formula & symmetry & case & functional & remark & result & expt. \\
\hline
AsInS2Te & Imm2 & - & GGA-PBE & - & lowest optical phonon frequency at Γ (imaginary shown as negative) -155.4 cm-1 & - \\
trigonal GePbC$_2$ & P3m1, #156 & - & DFT-LDA & - & formation energy 1.32 eV per atom & - \\
trigonal NiPt & P$\bar{3}$m1, #164 & - & GGA-PBE & - & magnetic moment per atom 0.50 Bohr magnetons per atom & NiPt (disordered, Fm-3m): saturation moment per atom 0.25 μB (disordered, vibrating sample magnetometer) \\
Hf2VN3 & P-3m1 & - & PET-MAD-S 1.6 (machine-learned potential) & without LO-TO splitting & highest Γ-point phonon frequency 581 cm-1 & - \\
monoclinic ordered Al$_{0.5}$In$_{0.5}$N & Cm, #8 & - & GGA-PBEsol & without LO-TO splitting & highest Γ-point phonon frequency 696 cm-1 & - \\
NaCl-type indium antimonide & - & - & GGA-PBEsol & - & ρ$_{calc}$ 7.140 g/cm3; average nearest-neighbor distance 3.019 angstrom; a 6.038 angstrom; ⟨d⟩ from the Sb site to its 6 NNs 3.019 angstrom & InSb (F-43m): density 5.77 g/cm³ (300 K) \\
rhombohedral Ga$_2$AlB$_3$N$_6$ & R3, #146 & pressure: 3 GPa & rev-vdW-DF2 & - & effective mass of electrons 0.42 m₀ & - \\
rhombohedral ZrTaSi$_2$ & R$\bar{3}$m, #166 & - & PET-MAD-S 1.6 (machine-learned potential) & - & bulk modulus 139 GPa & - \\
cubic cesium hexafluorosilicate & Fm$\bar{3}$m, #225 & pressure: 5 GPa & GGA-PBEsol & doubtful & hole effective mass m$_h$* harmonically averaged over directions 4.646 m₀ & - \\
monoclinic BaPSe$_3$ & P2$_1$/c, #14 & uniaxially strained by +1.6% along [001], zero transverse strain & GGA-PBE & doubtful & effective mass of electrons 1.19 m₀ & - \\
AlB2-type tantalum diboride & P6/mmm, #191 & (0001) in-plane biaxial strain of -0.75% & PET-OMat-S (machine-learned potential) & without LO-TO splitting & highest Γ-point phonon frequency 801 cm-1 & - \\
tetragonal BaFe$_2$F$_8$ & I422, #97 & - & r²SCAN & - & calculated lowest unoccupied minus highest occupied band energy on the Brillouin-zone sampling grid (can exceed the band gap, 0 if smaller than 0.1 eV) 1.71 eV & - \\
β-InSe & P63/mmc & - & DFT-LDA & - & lowest optical phonon frequency at Γ (imaginary shown as negative) 17.53 cm-1 & - \\
tetragonal lead titanate & - & -1.5% [100] uniaxial strain & GGA-PBE & - & cell volume per atom 14.1 Å³ per atom & unstrained PbTiO3 (P4mm): volume 12.62 Å³/atom (298 K, diffraction) \\
tetragonal La$_2$ScAlO$_6$ & P4/mmm, #123 & - & GGA-PBEsol & - & effective mass of electrons 0.56 m₀ & - \\
Be & P63/mmc & - & GGA-PBEsol & - & bulk modulus 124 GPa & bulk modulus 120 GPa (298 K) \\